DFT results

Within DFT-HSE06, C10H8Br2CdN2 (Pban) is found to have a theoretical band gap of 3.3 eV.

Within DFT-HSE06, BaCaGaF7 (P2/c) is found to have a theoretical band gap of 8.5 eV.

Within DFT-r2SCAN, Pd8Sn2Bi (Immm) is found to have a theoretical band gap of 0.0 eV.

Sm5Nb2O12 (C2/m) was studied in DFT-HSE06 (remark: 4f levels left out), where its theoretical band gap equals 1.8 eV.

Within DFT-HSE06, SrVMnP2 (I-4m2) is found to have a theoretical band gap of 0.0 eV.

Within DFT-HSE06, FeMo2Se4 (P-1) is found to have a theoretical band gap of 1.0 eV.

ZrO2 (P4/n) was studied in DFT-HSE06, where its theoretical band gap equals 5.0 eV. Measurements on ZrO2 (P21/c) find a band gap of 5.5 eV.

Within DFT-HSE06, FeInUSe3 (Cmcm) is found to have a theoretical band gap of 0.0 eV.

Within DFT-HSE06, BaNiSi (Pnma) is found to have a theoretical band gap of 0.0 eV.

Within DFT-HSE06, PuRhP (P63/mmc) is found to have a theoretical band gap of 0.0 eV.

Sr6CdZr(BO3)6 (R-3) was studied in DFT-HSE06, where its theoretical band gap equals 5.9 eV.

Ti3W(PO4)6 (R3) was studied in DFT-HSE06, where its theoretical band gap equals 4.0 eV.

Within DFT-r2SCAN, Ba2Ag5Al5 (Pmmm) is found to have a theoretical band gap of 0.0 eV.

Within DFT-HSE06, CsNaTcBr6 (P-31c) is found to have a theoretical band gap of 3.0 eV.

Within DFT-r2SCAN, Sr2InN2 (Cmce) is found to have a theoretical band gap of 0.0 eV.

Zr2Fe3Ru (P63/mmc) was studied in DFT-HSE06, where its theoretical band gap equals 0.0 eV.